When a neutral oxygen monovacancy (V_{O}) in monoclinic ScIn(AsO4)2 (C2/m) is calculated with HSE06, the M_tot(with vacancy) − M_tot(pristine) is 0.00 μB.
We ran B3LYP on triclinic La16Bi16O47Se (P1) and found that its ΔEf is -2.41 eV atom⁻¹.
When tetragonal NbGeAs (P4/nmm) is calculated with r2SCAN, the V/N is 17.0 A^3/atom.
When orthorhombic Al2SnO5 (Cmcm) (pH: 7) is calculated with a Pourbaix diagram (r2SCAN, with tabulated energies of ions and oxides), the Pourbaix decomposition energy at pH 7 and 1.23 V is 0.11 eV atom⁻¹, the mole fraction of constituent elements other than O and H leached or evolved as gas at 1.23 V, pH 7 is 0.00 % and the V(O-containing solid products)/V(parent) at pH 7, E = 1.23 V is 1.5.
We ran r2SCAN on CaIn2P2 (P63/mmc) and found that its ρ is 4.44 g/cm3, its energy relative to competing phases is -69 meV per atom and its cohesive energy is 3.51 eV atom⁻¹.
We ran the study of a defect (r2SCAN+rVV10, against HSE06's band edges) on hydrogen in an interstitial position (H_{i}) in monoclinic Ba3Al2P4 (C2/c) and found that its defect formation energy for a midgap Fermi level, minimized over the allowed atomic chemical potentials is 0.94 eV.
When NiCuAl (Cmcm) is calculated with RPBE (remark: on (131)), the double-layer capacitance (RPBE) is 17.7 μF/cm² and the E_pzc from RPBE is -0.07 V.
When monoclinic Li2CoAlO4 (C2/m) is calculated with HSE06, the theoretical band gap is 4.56 eV.